First-principles data

## tetragonal ordered Sn₀.₅Ge₀.₅N (No. 122)
GGA-PBE results
lattice parameter along the a axis: 5.581 Å
c lattice constant: 7.619 Å
mass density: 6.140 g/cc
nearest-neighbor distance averaged over all atoms: 2.064 Å
minimum first-shell coordination distance d_min of Ge: 1.897 Å
maximum first-shell bond length around germanium: 1.897 Å

## monoclinic MgO₆Sn₅ (No. 6)
r2SCAN+D3(BJ) results
mean atomic volume: 17.2 A^3/atom

## NdY3Co16B4 (P6/mmm)
GGA-PBE results
lattice parameter along the a axis: 5.032 Å
c lattice constant: 13.64 Å

## Si-II, uniaxial strain ε = -2.4% along [110]
GGA-PBEsol results
density of states within about 0.2 eV of the Fermi energy: 0.351 states/eV per atom
mean Fermi velocity ⟨v_F⟩: 12.57 10⁵ m/s
strain energy: 6.134 meV atom⁻¹
σ_uniaxial (tensile > 0): -5.706 GPa

## ZrW2MoS8 (P-6m2)
LDA results
remark: doubtful: it includes the strain energy of another functional's geometry
formation energy: -1.16 eV atom⁻¹

## SnGe6SeTe6 (Cm), +4.5% uniaxial strain along [100]
GGA-PBE results
theoretical band gap: 0.32 eV

## ferroelectric LiNbO₃
r²SCAN results
theoretical band gap: 3.88 eV
experimental value: band gap = 4.0 eV (approximate value)

## tetragonal F₄KSc (No. 119)
HSE03 results
theoretical band gap: 8.08 eV

## tetragonal ordered MnGa₀.₅Al₀.₅Ge (No. 99), -0.8% isotropic strain within the (110) plane
GGA-PBE results
remark: doubtful: it includes the strain energy of another functional's geometry
strain energy: 8.624 meV atom⁻¹

## LaCuOSe (P4/nmm), on the lattice of LaCuOTe
PET-OMAD-S+D3(BJ) (machine-learned potential) results
remark: doubtful: it relaxed to a cell whose proportions differ from the given one's by over 8%
frequency of the lowest Γ-point optical mode (negative values denote imaginary frequencies): -30.21 cm-1

## TiWMoNi (F-43m)
MACE-MPA-0 (machine-learned potential) results
mean atomic volume: 14.6 A^3/atom

## Ru2FeSn (Fm-3m)
r²SCAN results
density of states within about 0.2 eV of the Fermi energy: 0.503 states/eV per atom
mean Fermi velocity ⟨v_F⟩: 4.430 10⁵ m/s
spin polarization near E_F: 14.10 %
G_H: 100.2 GPa
Young's modulus (Voigt–Reuss–Hill average): 261.1 GPa
stiffness matrix element C11: 320.2 GPa

## TaCuAl2 (I4/mmm)
GGA-PBEsol results
density of states within about 0.2 eV of the Fermi energy: 1.135 states/eV per atom
mean Fermi velocity ⟨v_F⟩: 2.709 10⁵ m/s

## A15 AuZr₃ (No. 223), -1% isotropic strain within the (110) plane
GGA-PBE results
density of states within about 0.2 eV of the Fermi energy: 1.077 states/eV per atom
strain energy: 2.439 meV atom⁻¹
mean in-plane stress (negative in compression): -1.942 GPa

## rutile F₂Mn, +2.4% isotropic strain within the (001) plane
GGA-PBEsol results
remark: not the ground state
mean atomic volume: 13.6 A^3/atom
experimental value: unstrained F2Mn (P42/mnm): volume = 13.10 Å³/atom (diffraction)

## galena (PbS) (Fm-3m)
LDA results
formation energy: -0.62 eV atom⁻¹
experimental value: formation enthalpy = -23.5 kcal/mol (298 K)

## cubic CoFe₂O₄ (No. 227), +0.5% isotropic strain within the (001) plane
SevenNet-0 (machine-learned potential) results
strain energy: 0.258 meV atom⁻¹
mean in-plane stress (negative in compression): 0.736 GPa

## tetragonal Ir₈Nb₃Ti (No. 115)
optB88-vdW results
remark: doubtful: it includes the strain energy of another functional's geometry
formation energy: -0.27 eV atom⁻¹

## skutterudite FeSb₃, uniaxial strain ε = -2.4% along [111]
GGA-PBE results
net spin moment: 0.25 Bohr magnetons per atom

## rhombohedral Mg₂O₆SiTi (No. 146), uniaxial strain ε = -3% along [11̄00]
GGA-PBE results
mean atomic volume: 9.6 A^3/atom

## HfTiO4 (I-4m2), +0.75% biaxial strain in the (001) plane
GGA-PBE results
lattice parameter along the a axis: 3.940 Å
c lattice constant: 10.05 Å
mass density: 6.180 g/cc
nearest-neighbor distance averaged over all atoms: 2.000 Å
minimum first-shell coordination distance d_min of O: 1.983 Å
maximum first-shell bond length around oxygen: 2.142 Å
experimental value: unstrained HfTiO4 (Pbcn): density = 7.21 g/cm³

## WSeTe (R3m)
PBE+D3(BJ) results
remark: without LO-TO splitting
highest-frequency Γ mode without LO–TO splitting: 278 cm-1

## MoTe2, sheet
LDA results
conduction-band effective mass: 0.56 mₑ

## BaTiSi3O9 (P-6c2), +1% biaxial strain in the (10-10) plane, other dimensions held
PET-OMat-S (machine-learned potential) results
strain energy: 2.231 meV atom⁻¹
mean in-plane stress (negative in compression): 2.520 GPa

## InSSbTe₂, freestanding sheet, keeping the BiSbSTe₂ lattice
GGA-PBE results
theoretical E_g^dir: 0.659 eV

## MnSeTe (P21/c), -1.2% uniaxial strain along [001]
PET-OMat-S (machine-learned potential) results
mean atomic volume: 18.9 A^3/atom

## rocksalt NZr (No. 225), uniaxial strain ε = -0.8% along [001]
GGA-PBE results
theoretical band gap: 0.00 eV
experimental value: unstrained NZr (NaCl type, Fm-3m): band gap = 0 eV (a metal, no gap)

## monoclinic ordered Ga₀.₇₅Al₀.₂₅N (No. 6), ordered, space group Pm, 33% unlike pairs
SevenNet-0 (machine-learned potential) results
ΔE relative to the Pm ordered structure (38% unlike pairs): 0.766 meV atom⁻¹

## monoclinic ordered BiScSe₁.₅Te₁.₅ (No. 8)
PET-OMat-S+D3(BJ) (machine-learned potential) results
formation energy: -0.75 eV atom⁻¹

## monoclinic Ge₂NiPt₅Si₂ (No. 8), (001) plane strained biaxially by -3%, remaining dimensions unchanged
GGA-PBE results
density of states at the Fermi level: 0.338 states/eV per atom

## NaCl-type AsLa
GGA-PBE results
bulk modulus K: 64 GPa
experimental value: bulk modulus = 92 GPa

## Na3MgYSe4 (P-43m)
LDA results
remark: doubtful: it includes the strain energy of another functional's geometry
formation energy: -1.09 eV atom⁻¹